Simulation summary

Calculations on W₂MoN₃ (tungsten molybdenum nitride) (P3m1) with PW91 yield a theoretical energy band gap of 0.00 eV. With rev-vdW-DF2, we obtain for WNb₃S₇Se (P3m1) (under 1.5 GPa pressure) a theoretical energy band gap of 0.00 eV. Calculations on GeBiSbTe₄ (P2) (biaxially strained by +1.2% in the (001) plane) with DFT (PBE) yield a longest center-to-vertex distance in the Bi coordination polyhedron of 3.500 Å and an ε⊥ (normal to the (001) plane) of -1.031 %. Calculations on Sn₄Ge₃ (tin germanide) (C2/m) (under 8 GPa pressure) with DFT (PBE) yield a volume per atom of 22.5 Å³ per atom. Calculations on YScGa₂N₄ (yttrium scandium gallium nitride) (Cm) (in the YScAl₂N₄ lattice) with r2SCAN meta-GGA yield an electron band mass of 0.43 m0. With DFT (PBEsol), we obtain for niobium dioxide (I4₁/amd) an a of 4.001 Å, a c of 8.713 Å, a mass per unit volume of 5.948 g/cm³, an avg. NN distance rNN of 2.001 Å, a smallest first-neighbour distance of oxygen of 2.001 Å and a longest center-to-vertex distance in the O coordination polyhedron of 2.139 Å. Experimentally, NbO2 (I41/a) has a density of 5.9 g/cm³ (single crystal, 293 K). With DFT (PBEsol), we obtain for CaScSi (calcium scandium silicide) (P4/nmm) a mass per unit volume of 2.603 g/cm³, an avg. NN distance rNN of 2.868 Å, an a of 4.442 Å, a c of 7.313 Å and a mean Sc-site bond distance (CN = 4) of 2.762 Å. With DFT (PBEsol), we obtain for PbCaFeBiO₆ (F4̄3m) (remark: doubtful) an electronic density of states near the Fermi level (within about 0.2 eV) of 0.278 states/eV per atom and a near-EF spin polarization of -81.45 %. With PBE+D4, we obtain for beta-InSe (P63/mmc) (at 1 GPa) (remark: without LO-TO splitting) a maximum zone-center phonon frequency (no LO-TO splitting) of 232 1/cm. Experiment gives InSe (P63/mmc) at ambient pressure a highest zone-centre phonon of 227 cm⁻¹ (micro-Raman at room temperature). With DFT-LDA, we obtain for SrTiO3 (Amm2) (remark: doubtful) a volume per atom of 11.5 Å³ per atom. In experiments on SrTiO3 (Pm-3m), the volume is 11.91 Å³/atom (diffraction). Calculations on a nanosheet of GST124 with DFT (PBE) (remark: doubtful) yield an E_vac − E_CBM of 4.82 eV. Calculations on BiSb (P2/c) with DFT (PBEsol) yield a smallest first-neighbour distance of antimony of 2.929 Å and a longest center-to-vertex distance in the Sb coordination polyhedron of 3.504 Å. Calculations on a nanosheet of vanadium disulfide (in the MoS₂ lattice) with DFT-LDA (remark: doubtful: the smearing may have much effect on the result) yield a magnetic moment per atom of 0.00 Bohr magnetons per atom. Calculations on CdPbO₂ (cadmium lead oxide) (P4mm) with LDA (VWN) yield a theoretical energy band gap of 1.39 eV. With DFT (PBEsol), we obtain for a nanosheet of HgGeS₂ a theoretical energy band gap of 0.16 eV. With DFT (PBEsol), we obtain for ordered Mg₂Sn₀.₅Si₀.₅O₄ (P3m1) (+1.5% [0001] uniaxial strain, lateral dimensions fixed) (remark: without LO-TO splitting) a maximum zone-center phonon frequency (no LO-TO splitting) of 871 1/cm.